PET-OMAD, Reuss's bound at 300 K, on a structure that the potential relaxed and DFT didn't predicts that cubic CaPd (space group Pm-3m) has a MLFF Reuss bound on the bulk modulus at T = 300 K of 56.1 GPa.
Boltzmann equation in r2SCAN gives Y2Zn3P4 (space group P63/mmc) (temperature: 300) an average κ_L at 300 K (BTE, r2SCAN) of 6.85 W/mK, a smallest principal value of the lattice thermal conductivity tensor at 300 K calculated with the r²SCAN functional of 2.52 W/mK, a lattice thermal conductivity anisotropy κ_max/κ_min at 300 K (r2SCAN) of 3.6, a mean relative phonon linewidth at 300 K (r2SCAN) of 1.5 % and a Wigner coherence term as a fraction of the total lattice thermal conductivity at 300 K (r2SCAN, Boltzmann transport) of 2 %.
r²SCAN predicts that CaCu2O2 (space group I41/amd) has a hole effective mass in the heaviest direction of 4.47 m₀, an energy separation to the next band at the valence band maximum of 0.00 eV, a smallest vertical gap to the next band up among states near the conduction band edge of 0.32 eV and a minimum VB1–VB2 splitting over states near the VBM of 0.00 eV.
r2SCAN+rVV10 gives LiVMo3O12 (space group P1) a V/N of 11.6 Å3/atom.
r²SCAN predicts that rhombohedral AgSbP2Se6 (space group R-3) has a V/N of 26.8 Å3/atom.
r2SCAN, initial state alone predicts that monoclinic BaNF (space group C2/m) (element: N) has an average N 1s binding energy in the initial-state approximation of 398.41 eV and a range of initial-state N 1s binding energies across sites of 0.00 eV.
r²SCAN gives scheelite-type HoVO4 a ρ of 6.68 g/cm3 and a decomposition energy (negative if stable) of 22 meV/atom.
r2SCAN, for the best-conducting or the mean polarisation predicts that hexagonal BaPtAs (space group P63/mmc) has a first plasmon energy E_p (best-conducting or mean polarisation) of 3.01 eV.
r2SCAN+rVV10 gives orthorhombic K2MgCdP2 (space group Ibam) a formation energy of -0.65 eV/atom.
r²SCAN predicts that Ba7B16O31 (space group P1) has a static dielectric constant κ of 6.4.
an optimally tuned hybrid (PBE-based, with a spin-orbit correction) gives monoclinic HgZn3Ge2S8 (space group C2) an excess of the minimum direct energy gap over E_g as predicted by the optimally tuned hybrid of 0.00 eV.
r²SCAN gives ZrVSi (space group P4/nmm) a ρ of 5.78 g/cm3, a decomposition energy (negative if stable) of -68 meV/atom, a cohesive energy (E_coh) of 5.82 eV/atom and a density of states at the Fermi energy of 0.42 per eV per atom.
r2SCAN, of the electrons alone, at long wavelengths gives triclinic Sc2ZrO5 (space group P-1) a RI of 2.129 and a double refraction of 0.036.
r²SCAN gives tetragonal ThNi2Si2 (space group I4/mmm) an electron-phonon resistivity at 300 K of 17.8 μΩ cm.
r2SCAN, of the electrons alone, at long wavelengths gives NbO2(CNO) (space group C2) a double refraction of 0.344 and a RI of 2.038.
r²SCAN predicts that hexagonal Th3C2As (space group P63/mmc) has a V/N of 22.1 Å3/atom.
r²SCAN predicts that monoclinic PbCu2O2 (space group C2/c) has a V/N of 15.0 Å3/atom. As measured, it has a volume of 15.08 Å³/atom (diffraction).
r²SCAN predicts that tetragonal LiGaCl4 (space group I-4) has a largest e_33 over all crystal orientations of 0.09 C/m2, a maximum longitudinal piezoelectric strain coefficient of 9.9 pC/N, a g_33,max of 269.4 mV m/N, a max. piezoelectric shear coefficient d_shear of 35.0 pC/N, a piezoelectric d coefficient for hydrostatic loading of 0.0 pC/N and a maximum electromechanical coupling coefficient k_t² of 1.4 %.
G0W0@r2SCAN (with r2SCAN's spin-orbit coupling added) gives cubic BiF3 (space group Fm-3m) a calculated spin-orbit-corrected G0W0 minimum direct gap of 5.69 eV and a calculated direct QP gap minus fundamental QP gap (G_0W_0, SOC included) of 0.08 eV.
HSE predicts that monoclinic Hg2MoTe2O8 (space group C2/c) has a V/N of 24.7 Å3/atom.
HSE gives triclinic BiSb3O6 (space group P1) a calculated smallest valence-to-conduction band separation at the same k-point of 3.47 eV.
r²SCAN predicts that ZnF3 (space group R-3c) has a ρ of 4.26 g/cm3, a decomposition energy (negative if stable) of 100 meV/atom and a density of states at the Fermi energy of 0.27 per eV per atom.
r²SCAN predicts that hexagonal CsTaS3 (space group P63/mmc) has a V/N of 28.3 Å3/atom.
the Bethe-Salpeter equation (on r2SCAN's bands) gives BaTiSi3O9 (space group P63) (gap: G0W0) a lowest singlet exciton binding energy from the Bethe–Salpeter equation of 1.824 eV, a splitting between the lowest singlet and the lowest bright exciton of 188 meV, a splitting between the lowest singlet and the first non-dark singlet of 106 meV, a total oscillator strength per unit volume of the lowest-energy bright exciton of 0.14 per nm³, an oscillator strength f of the lowest-energy bright exciton, maximized over light polarization of 0.4 per nm³ and an exciton singlet–triplet splitting of 196.2 meV.